Within r2SCAN+rVV10, BaRh2Bi2 intermetallic (P21/m) is found to have a volume of 24.7 Å³ per atom.
Within DFT-PBEsol, Ta2W9As (P4/nmm) is found to have a volume of 15.9 Å³ per atom.
Within DFT-r2SCAN, Li3Nb2V5Pd4 intermetallic (Pmma) is found to have a volume of 14.2 Å³ per atom.
Ni11Ge3Si3 (Pmn21) was studied in DFT-r2SCAN, where its volume equals 11.4 Å³ per atom.
GdVO4 (I41/a) was studied in DFT-r2SCAN, where its volume equals 12.2 Å³ per atom. Experiment gives GdVO4 (I41/amd) a volume of 13.63 Å³/atom (diffraction).
Within DFT-r2SCAN, Pt5Ga3 (Pmmm) is found to have a volume of 14.9 Å³ per atom. In the lab, Pt5Ga3 (Cmmm) shows a volume of 14.74 Å³/atom (diffraction).
potassium indium antimonide (KInSb2) (P42/mnm) was studied in r2SCAN+rVV10, where its volume equals 36.4 Å³ per atom.
orthorhombic CrNa2O4 was studied in revTPSS, where its volume equals 14.1 Å³ per atom. As measured, CrNa2O4 (Cmcm) has a volume of 13.84 Å³/atom (diffraction).
barium palladium germanide (Ba2Pd3Ge) (R-3m) was studied in DFT-r2SCAN, where its volume equals 22.1 Å³ per atom.
Within r2SCAN+rVV10, LiAs3O8 (C2/c) is found to have a volume of 9.0 Å³ per atom.
RbK2GaO5 (Cmc21) was studied in DFT-r2SCAN, where its volume equals 17.1 Å³ per atom.
calcium lanthanum silicide (CaLaSi2) (Pmmn) was studied in DFT-r2SCAN, where its volume equals 24.8 Å³ per atom.
Cu2HgZn3Al2Te8 (C2) was studied in DFT-r2SCAN, where its volume equals 28.8 Å³ per atom.
Ni2SnO4 (Fd-3m) was studied in r2SCAN+U, where its volume equals 11.2 Å³ per atom.
Within r2SCAN+rVV10, lanthanum iridium silicide (La2IrSi3) (Fddd) is found to have a volume of 21.6 Å³ per atom.
Within r2SCANh, In2GeS4 (C2/m) is found to have a volume of 22.2 Å³ per atom.
Zr3PS4 (R-3m) was studied in DFT-r2SCAN, where its volume equals 22.4 Å³ per atom.
Within DFT-r2SCAN, AgPt2O6 (P42/mnm) is found to have a volume of 11.2 Å³ per atom.
Ba3Ag(PF6)8 (Amm2) was studied in HSE06+D3, where its volume equals 14.4 Å³ per atom.
Within DFT-HSE06, V4Ta4CrSr7O24 (Cmm2) is found to have a volume of 12.5 Å³ per atom.
Within DFT-HSE06, bismuth oxide (Bi2O3) (Pa-3) (no spin) is found to have a volume of 18.8 Å³ per atom. In experiments on Bi2O3 (P-421c), the volume is 16.91 Å³/atom (diffraction).
Within DFT-r2SCAN, indium aluminum nitride (In2AlN3) (Cmc21) is found to have a volume of 13.6 Å³ per atom.
Rh2BiSb (P21/m) was studied in r2SCAN+rVV10, where its volume equals 19.8 Å³ per atom.
Within DFT-r2SCAN, Zr2ScKO2N2 (R-3m) is found to have a volume of 12.9 Å³ per atom.
Within DFT-r2SCAN, PrNi4Cd intermetallic (F-43m) is found to have a volume of 14.9 Å³ per atom.
lanthanum platinum phosphide (LaPtP) (P-6m2) was studied in DFT-r2SCAN, where its volume equals 21.2 Å³ per atom.
PdF2-type NiF2 was studied in r2SCAN+U, where its volume equals 10.1 Å³ per atom. In the lab, NiF2 (P42/mnm) shows a volume of 11.11 Å³/atom (diffraction).
scandium sulfide (Sc6S7) (P-3) was studied in r2SCAN+rVV10, where its volume equals 18.9 Å³ per atom.
Within r2SCAN+rVV10, strontium zinc arsenide (SrZnAs2) (P21/m) is found to have a volume of 23.0 Å³ per atom.
Hf2ZrB6 (P6/mmm) was studied in DFT-r2SCAN, where its volume equals 10.0 Å³ per atom.
Within DFT-r2SCAN, calcium titanium oxide (CaTi2O5) (Pnma) is found to have a volume of 13.8 Å³ per atom.
thallium silver sulfide (TlAgS) (Pnma) was studied in DFT-r2SCAN, where its volume equals 24.3 Å³ per atom.